LiN$_3$ (lithium azide) (space group C2/m) by HSEsol -> theoretical band gap 5.10 eV
CsTmCdTe3 (space group Cmcm) by revTPSS (remark: 4f levels left out) -> theoretical band gap 1.57 eV [observed: band gap 2.01 eV (orthorhombic)]
alpha-sodium tetraborate by r2SCAN0 -> theoretical band gap 7.50 eV
FeSi-type osmium monosilicide (space group P2$_1$3), r2SCAN-optimized structure by PBE0 -> theoretical band gap 1.82 eV [observed: band gap 0.34 eV (cubic FeSi type, 300 K)]
B2 thallium bromide, after r2SCAN+rVV10 structural relaxation by G0W0@PBE -> theoretical band gap 3.03 eV [observed: band gap 2.7 eV]
orthorhombic lanthanum gallate, r2SCAN-optimized structure by HISS -> theoretical band gap 6.47 eV [observed: band gap 4.4 eV]
SrO$_2$ (strontium peroxide) (space group I4/mmm) by vdW-DF3-opt2 -> theoretical band gap 2.97 eV
B2 cesium chloride by r2SCAN+D4 -> theoretical band gap 5.90 eV [observed: band gap 8.3 eV]
cubic sodium sulfide by rVV10 -> theoretical band gap 2.29 eV
columbite-type nickel niobate, structure optimized with r2SCAN+U by B3LYP -> theoretical band gap 4.24 eV [observed: band gap 2.2 eV (columbite-type orthorhombic)]
gamma-copper(I) iodide (space group F-43m), after r2SCAN+rVV10 structural relaxation by HSE06 with spin-orbit coupling -> theoretical band gap 2.49 eV [observed: band gap 2.95 eV]
O$_6$RbTe$_2$Y (space group Pnma) by r2SCANh -> theoretical band gap 4.23 eV